Task: estimate the AM05 result for rock-salt LaSe (Fm-3m).
Answer: lattice parameter along the a axis 6.025 angstrom
Experimentally, it has a = 6.067 Å (NaCl type (B1), powder, synchrotron x-ray diffraction).

Q: What does vdW-DF2 give for wolframite InNbO4?
A: The bulk modulus is 148 GPa.
Experimentally, InNbO4 (P2/c) has a bulk modulus of 179 GPa (powder, synchrotron X-ray diffraction under pressure).

Task: estimate the vdW-DF-cx result for CaC2-type LuC2.
Answer: mean atomic volume 12.4 A^3/atom

Q: What does B3LYP give for NdB6 (Pm-3m)?
A: The lattice parameter along the a axis is 4.141 angstrom.
When it is measured, a = 4.128 Å (cubic).

Task: estimate the an optimally tuned hybrid with spin-orbit coupling result for Sr4V2O4(Se2O5)(SeO3)4 (Fdd2) (on the r2SCAN structure).
Answer: calculated lowest direct bandgap 5.25 eV
Experiment gives Sr4V2O4(Se2O5)(SeO3)4 (Fdd2) a band gap of 2.66 eV (powder, UV-vis diffuse reflectance).

Task: estimate the vdW-DF3-opt2 result for olivine Co2SiO4.
Answer: mean atomic volume 10.2 A^3/atom
When it is measured, the volume is 10.62 Å³/atom (diffraction).

Task: estimate the LC-ωPBE result for LaCuOS (P4/nmm) (on the r2SCAN structure).
Answer: calculated band gap Eg 7.65 eV
In the lab, it shows a band gap of 3.1 eV.

Q: What does r2SCAN0 give for TiNiSb (F-43m)?
A: The lattice parameter along the a axis is 5.931 angstrom.
In experiments on it, a = 5.878 Å (diffraction).

Q: What does G₀W₀@r2SCAN give for carlinite (Tl2S) (on the r2SCAN+rVV10 structure)?
A: The calculated band gap Eg is 1.58 eV.
Experimentally, Tl2S (R3) has a band gap of 1.12 eV (anti-CdI2-type superstructure, optical absorption).

Task: estimate the BLYP result for orthorhombic LuFeO3 (Pnma).
Answer: Fe spin magnetic moment ms 3.53 μB
As measured, LuFeO3 (P63cm) has an ordered moment of 2.84 μB (for Fe, at 6 K, by neutron diffraction, on a bulk sol-gel sample).

Task: estimate the B3LYP result for YCd4O(BO3)3 (Cm) (on the r2SCAN structure).
Answer: calculated lowest direct bandgap 4.24 eV

Task: estimate the SCAN result for Cs2ZnGe3Te8 (P2_12_12_1).
Answer: calculated band gap Eg 0.68 eV
In the lab, it shows a band gap of 1.07 eV (orthorhombic).

Task: estimate the GGA-PBEsol result for L21 Ru2TiSi.
Answer: formation enthalpy -0.92 eV per atom

Task: estimate the LAK result for orthoferrite YFeO3 (on the r2SCAN+U structure).
Answer: calculated band gap Eg 2.12 eV
When it is measured, the band gap is 2.58 eV (indirect, n-type).

Task: estimate the BLYP result for ZnSe (remark: of the electrons alone, at long wavelengths).
Answer: refr. index 2.78 and birefringence Δn 0.000
Experiment gives it a refractive index of 2.6 (cubic, single crystal, at 633 nm).

Q: What does PBE+U give for double perovskite Ba2NiWO6?
A: The Ni spin magnetic moment ms is 1.75 μB.
Experiment gives Ba2NiWO6 (Fm-3m) an ordered moment of 2.3 μB (perovskite, for Ni, neutron diffraction).

Task: estimate the revTPSS result for Mn7SiO12 (I41/acd).
Answer: Mn spin magnetic moment ms 3.95 μB

Task: estimate the HSE06 result for fluorite CdF2 (Fm-3m).
Answer: calculated band gap Eg 5.12 eV
In experiments on CdF2 (Fm-3m), the band gap is 8.0 eV (approximate).

Q: What does BEEF-vdW give for CdCl2-type FeCl2?
A: The magnetic moment per atom is 1.33 μB per atom.
In experiments on it, the saturation moment per atom is 1.467 μB (single crystal, in a saturating field, 4.2 K, saturation magnetisation above the metamagnetic transition).

Task: estimate the HSEsol result for CeSn3 (Pm-3m).
Answer: mean atomic volume 25.9 A^3/atom
Measurements on it find a volume of 26.14 Å³/atom (diffraction).

Q: What does HISS give for T′-Nd2CuO4 (I4/mmm) (on the r2SCAN+U structure) (remark: 4f levels left out)?
A: The calculated band gap Eg is 3.32 eV.

Q: What does vdW-DF2 give for NaInTe2 (I4/mcm)?
A: The mean atomic volume is 35.3 A^3/atom.
In experiments on it, the volume is 31.53 Å³/atom (diffraction).

Task: estimate the BEEF-vdW result for Bi2CdS4 (C2/m).
Answer: lattice parameter along the a axis 13.405 angstrom, lattice constant b 4.056 angstrom, unit-cell parameter c 15.110 angstrom and angle between the a and c axes 116.06 degrees
In the lab, Bi2CdS4 (C2/m) shows a = 13.12, b = 3.986, c = 14.623 Å (single crystal, 296.2 K, single-crystal X-ray diffraction, on the paper's own axes).

Q: What does OFR2 give for L12 PdAu3?
A: The formation enthalpy is -0.08 eV per atom.
When PdAu3 (alloy, Fm-3m) is measured, the formation enthalpy is -32 kJ/mol (298 K, direct reaction calorimetry).

Q: What does r²SCAN give for tetragonal zircon BiVO4?
A: The cohesive energy (Ec) is 5.17 eV per atom.

Task: estimate the revPBE result for MnP-type PtSi.
Answer: mean atomic volume 15.6 A^3/atom
In the lab, it shows a volume of 14.79 Å³/atom (diffraction).

Q: What does r²SCAN give for 1:2 ordered perovskite Ba3MgNb2O9 (remark: of the electrons alone, at long wavelengths)?
A: The refr. index is 2.11 and the birefringence Δn is 0.0317.

Q: What does B3LYP give for c-BP?
A: The calculated lowest direct bandgap is 4.83 eV.
Measurements on BP (F-43m) find a smallest direct gap of 4.25 eV (film, photo- and electroreflectance).

Q: What does G₀W₀@r2SCAN, plus r2SCAN's shift by spin-orbit coupling give for Rb3Nb2AsSe11 (Cc) (on the r2SCAN+rVV10 structure)?
A: The calculated lowest direct bandgap is 2.33 eV.

Task: estimate the vdW-DF-cx result for tetragonal TiRh.
Answer: lattice parameter along the a axis 2.927 angstrom and unit-cell parameter c 3.382 angstrom
Experimentally, it has a = 2.95, c = 3.36 Å (tetragonally distorted CsCl type).

Q: What does r²SCAN give for tetragonal TlInTe2 (I4/mcm)?
A: The mean atomic volume is 34.1 A^3/atom.
As measured, it has a volume of 32.38 Å³/atom (diffraction).

Task: estimate the r2SCAN0 result for pyrite-type NiS2 (Pa-3).
Answer: bulk modulus 92 GPa
Experimentally, it has a bulk modulus of 109 GPa (vaesite, linear P-V fit to 4 GPa, static compression).